First-principles data

We ran evGW0@r2SCAN on Ba6HfO8 [Fm-3m] and found that its computed maximum bandgap in the neighbourhood of the Fermi energy is 3.563 eV and its computed energy separation between the highest filled and lowest empty states is 3.563 eV. We ran r2SCAN+rVV10 on a Ru-on-In substitution (Ru_In) in cadmium indate [I4₁/amd, tetragonal] (substitution level 1/8) (remark: doubtful: the moment doesn't fit the electron count, so bands are partly filled on this k-mesh) and found that its computed maximum bandgap in the neighbourhood of the Fermi energy is 0.887 eV and its computed energy separation between the highest filled and lowest empty states is 0.000 eV. We ran LDA on breyite (calcium metasilicate) [P-1, triclinic] and found that its computed maximum bandgap in the neighbourhood of the Fermi energy is 4.695 eV and its computed energy separation between the highest filled and lowest empty states is 4.695 eV. We ran DD-RSH-CAM on Hf2ZrTiS8 [P3m1] and found that its computed maximum bandgap in the neighbourhood of the Fermi energy is 1.414 eV and its computed energy separation between the highest filled and lowest empty states is 1.414 eV. When ilmenite-type nickel titanate is calculated with HSE06 (remark: not the ground state), the computed maximum bandgap in the neighbourhood of the Fermi energy is 3.931 eV, the computed energy separation between the highest filled and lowest empty states is 3.931 eV and the largest atomic spin magnetic moment is 1.733 Bohr magnetons. In the lab, it shows an ordered moment of 2.25 μB (ilmenite, for Ni). When C substituting for N (next to 1 In and 5 Sc) in Sc4InGaN6 [Pm] (1 in 12) is calculated with HSE06, the computed maximum bandgap in the neighbourhood of the Fermi energy is 1.227 eV and the computed energy separation between the highest filled and lowest empty states is 0.000 eV. When a B-on-Si substitution (B_Si) in Zn₃Si₃WO₁₂ [R3, rhombohedral] (substitution level 1/6) is calculated with PBEsol (remark: doubtful), the computed maximum bandgap in the neighbourhood of the Fermi energy is 2.723 eV. When an Au-on-Si substitution (Au_Si) in zircon-type hafnium silicate (substitution level 1/6) is calculated with HSE06, the computed maximum bandgap in the neighbourhood of the Fermi energy is 2.489 eV, the computed energy separation between the highest filled and lowest empty states is 1.508 eV, the net magnetic moment of the simulation cell (spin only) is 1 Bohr magnetons and the largest atomic spin magnetic moment is 0.312 Bohr magnetons. When undoped HfSiO4 (amorphous) is measured, the band gap is 6.0 eV. We ran HLE17 on Li₃MoO₃F₃ [R3, rhombohedral] and found that its computed maximum bandgap in the neighbourhood of the Fermi energy is 4.041 eV and its computed energy separation between the highest filled and lowest empty states is 4.041 eV. We ran r²SCAN on Ge substituting for In (site 1 of 2) in MgIn2Se4 [I-4] (1 in 10) and found that its computed maximum bandgap in the neighbourhood of the Fermi energy is 1.284 eV and its computed energy separation between the highest filled and lowest empty states is 0.177 eV. When a Zn-on-Ge substitution (Zn_Ge) in hafnium germanate [I4₁/a, tetragonal] (substitution level 1/4) is calculated with PBEsol, the computed maximum bandgap in the neighbourhood of the Fermi energy is 3.909 eV and the computed energy separation between the highest filled and lowest empty states is 0.000 eV. We ran HSE06 on B5N3As2 [Cm] and found that its computed maximum bandgap in the neighbourhood of the Fermi energy is 0.728 eV and its computed energy separation between the highest filled and lowest empty states is 0.728 eV. When Cr₂Si₂O₇ [C2/m, monoclinic] is calculated with HSE06 (remark: not the ground state), the computed maximum bandgap in the neighbourhood of the Fermi energy is 4.072 eV, the computed energy separation between the highest filled and lowest empty states is 4.072 eV and the largest atomic spin magnetic moment is 2.883 Bohr magnetons. When a Cd-on-Pd substitution (Cd_Pd) in pyrite-type palladium pernitride (12.5% Cd-doped) is calculated with HSE06, the computed maximum bandgap in the neighbourhood of the Fermi energy is 0.201 eV and the computed energy separation between the highest filled and lowest empty states is 0.000 eV. When Ge substituting for O (site 3 of 8) in Cu2Nb8O21 [C2/m] (1 in 21) is calculated with PBEsol, the computed maximum bandgap in the neighbourhood of the Fermi energy is 0.421 eV and the computed energy separation between the highest filled and lowest empty states is 0.421 eV. In experiments on undoped Cu2Nb8O21 (C2/m), the band gap is 1.65 eV (powder, UV-vis diffuse reflectance). We ran r²SCAN on a Cd-on-Ag substitution (Cd_Ag) in silver fluoride [P6₃/mmc, hexagonal] (substitution level 1/18) and found that its computed maximum bandgap in the neighbourhood of the Fermi energy is 0.201 eV and its computed energy separation between the highest filled and lowest empty states is 0.000 eV. As measured, undoped AgF (phase not stated) has a band gap of 2.8 eV (single crystal, indirect). When a neutral F vacancy defect (Va_F) (next to 1 V) in Rb₂VF₄ [I4/mmm, tetragonal] (periodic cell with 28 atoms) is calculated with HSE06, the computed maximum bandgap in the neighbourhood of the Fermi energy is 1.553 eV, the computed energy separation between the highest filled and lowest empty states is 1.553 eV, the net magnetic moment of the simulation cell (spin only) is 1 Bohr magnetons and the largest atomic spin magnetic moment is 2.522 Bohr magnetons. We ran HISS on a Nb-on-Ag substitution (Nb_Ag) (5-fold site) in Ag₆SiSO₈ [I4₁/amd, tetragonal] (substitution level 1/12) (remark: doubtful: the moment doesn't fit the electron count, so bands are partly filled on this k-mesh) and found that its computed maximum bandgap in the neighbourhood of the Fermi energy is 0.580 eV, its computed energy separation between the highest filled and lowest empty states is 0.000 eV, its net magnetic moment of the simulation cell (spin only) is 1 Bohr magnetons and its largest atomic spin magnetic moment is 0.470 Bohr magnetons. We ran HISS on a Sb-on-Ti substitution (Sb_Ti) in ramsdellite titanium dioxide (6.25% Sb-doped) and found that its computed maximum bandgap in the neighbourhood of the Fermi energy is 3.135 eV, its computed energy separation between the highest filled and lowest empty states is 1.780 eV, its net magnetic moment of the simulation cell (spin only) is 1 Bohr magnetons and its largest atomic spin magnetic moment is 0.364 Bohr magnetons. When undoped TiO2 (phase not stated) is measured, the band gap is 3.03 eV (0 K). When a neutral Ga-on-In antisite in InGa2As3 [Pmm2] (24-atom cell) is calculated with r2SCAN+D3(BJ), the computed maximum bandgap in the neighbourhood of the Fermi energy is 0.517 eV and the computed energy separation between the highest filled and lowest empty states is 0.517 eV. We ran HSE06 on a Rb-on-K substitution in RuK2F2Cl4 [C2/m] (1 in every 8 substituted) (remark: doubtful) and found that its computed maximum bandgap in the neighbourhood of the Fermi energy is 2.227 eV. When Ag2SbAlS4 [P1] is calculated with optPBE-vdW, the computed maximum bandgap in the neighbourhood of the Fermi energy is 1.163 eV and the computed energy separation between the highest filled and lowest empty states is 1.163 eV. We ran PBEsol on a K-on-Ba substitution (K_Ba) (10-fold site) in BaHBr₂ [P2/m, monoclinic] (substitution level 1/8) and found that its computed maximum bandgap in the neighbourhood of the Fermi energy is 4.542 eV and its computed energy separation between the highest filled and lowest empty states is 0.000 eV. When a neutral Al vacancy defect (v_Al) (site 5 of 5) in In₂Al₅As₇ [Cm, monoclinic] (periodic cell with 42 atoms) is calculated with r²SCAN, the computed maximum bandgap in the neighbourhood of the Fermi energy is 1.486 eV and the computed energy separation between the highest filled and lowest empty states is 0.000 eV.